Calculated properties

Crystal & Symmetry & Case & observed & Functional & Remark & Result \\
\hline
BaTiO3 & Amm2 & +1.2% biaxial strain in the (001) plane & BaTiO3 (Amm2): a = 3.99, b = 5.669, c = 5.682 Å (diffraction, on the paper's own axes); unstrained BaTiO3 (tetragonal, P4mm): density = 6 g/cm³ & DFT (LDA) & - & lattice constant a 3.970 Å; lattice constant b 5.655 Å; lattice constant c 5.564 Å; density 6.200 g/cm³; mean distance to the nearest neighbour 2.063 Å; shortest distance from Ti to its first shell of neighbours 1.870 Å \\
Ga4SeS3 & - & sheet, -1.6% uniaxial strain in its plane, at right angles to a shortest lattice vector & - & DFT (LDA) & doubtful & electron affinity 4.0 eV \\
AuBiH$_4$ & #65 & - & - & LDA (VWN) & - & density of states within about 0.2 eV of the Fermi level 0.258 states/eV per atom \\
LiNiP & #129 & - & - & BLYP & - & formation energy -0.6 eV/atom \\
L12 Pt$_3$Ni & - & - & - & DFT-r2SCAN & not the ground state & density of states within about 0.2 eV of the Fermi level 1.404 states/eV per atom; spin polarisation near the Fermi level -41.52 %; largest spin moment on one atom 1.044 μB \\
Cs2LiInCl6 & R-3m & - & a = 7.318, c = 36.24 Å (diffraction) & DFT-r2SCAN & - & density 3.536 g/cm³; mean distance to the nearest neighbour 2.762 Å; lattice constant a 7.336 Å; lattice constant c 36.29 Å; mean distance from the In site to its 6 nearest neighbours 2.529 Å \\
RhCu$_2$Al$_3$ & #42 & - & - & DFT-PBEsol & - & formation energy -0.3 eV/atom \\
CoCu & #187 & - & - & EAM (force field) & - & elastic constant C44 49.47 GPa; Poisson's ratio (Hill average) 0.311; longitudinal speed of sound in a polycrystal 5.011 km/s; transverse speed of sound in a polycrystal 2.625 km/s; elastic Debye temperature 387.4 K \\
K3V3O8 & P-3m1 & - & - & PBE+U & - & volume 15 Å³/atom \\
ordered PtGe$_{0.5}$Si$_{0.5}$ & #26 & uniaxial strain ε = -0.8% along [100] & - & PET-MAD-S 1.6 (machine-learned potential) & - & volume 16 Å³/atom \\
NbPbS$_2$ & #194 & - & - & DFT-PBEsol & doubtful & density of states within about 0.2 eV of the Fermi level 0.350 states/eV per atom \\
Zn$_2$Sn$_2$P$_3$As & #5 & +2% (010) biaxial strain & - & DFT-PBEsol & - & hole mass (harmonic mean over directions) 0.094 m_e; energy relative to the unstrained cell 5.457 meV/atom; mean in-plane stress, positive in tension 1.932 GPa \\
NiAuAg$_6$In$_4$ & #8 & - & - & DFT-r2SCAN & - & volume 18 Å³/atom \\
half-Heusler ErNiBi & F-43m & - & - & PET-OMat-S (machine-learned potential) & - & volume 22 Å³/atom \\
AlBN$_2$ & #38 & - & - & rev-vdW-DF2 & doubtful & hole mass (harmonic mean over directions) 1.058 m_e \\
PdNi$_2$ & #164 & - & - & DFT-PBE & - & net magnetic moment 0.6 μB/atom \\
WTe2 & - & sheet, +3% biaxial strain in its plane & - & DFT-PBEsol & without LO-TO splitting & highest zone-center phonon frequency 243 cm-1 \\
cubic double perovskite Ba$_2$YNbO$_6$ & - & -0.5% (111) biaxial strain & unstrained Ba2YNbO6 (Fm-3m): a = 8.436 Å, density = 6.11 g/cm³ & DFT-PBE & - & lattice constant a 8.492 Å; density 5.993 g/cm³; mean distance to the nearest neighbour 2.227 Å; shortest distance from Nb to its first shell of neighbours 2.005 Å; longest distance from Nb to its first shell of neighbours 2.005 Å; strain normal to the (111) plane 0.427 % \\
ScInN2 & C2/m & -2.25% biaxial strain in the (001) plane, other dimensions held & - & DFT-r2SCAN & - & mean electron effective mass 0.47 m_e \\
ordered SnSe$_{0.875}$Te$_{0.125}$ & #12 & - & - & PET-OMAD-S (machine-learned potential) & - & volume 27 Å³/atom \\
ordered AlSb$_{0.75}$P$_{0.25}$ & #215 & uniaxial strain ε = +2% along [111] & - & GLLB-SC & doubtful & mean electron effective mass 0.30 m_e \\
W3Mo5N8 & P-3m1 & - & - & rSCAN & - & density of states within about 0.4 eV of the Fermi level 0.365 states/eV per atom \\
Zr2VWMn4 & R-3m & - & - & PET-OMat-S (machine-learned potential) & - & bulk modulus 173 GPa \\
paraelectric LiNbO$_3$ & #167 & under 8 GPa & LiNbO3 (R-3c) at ambient pressure: volume = 10.29 Å³/atom (diffraction) & SevenNet-0+D3(BJ) (machine-learned potential) & - & volume 10 Å³/atom \\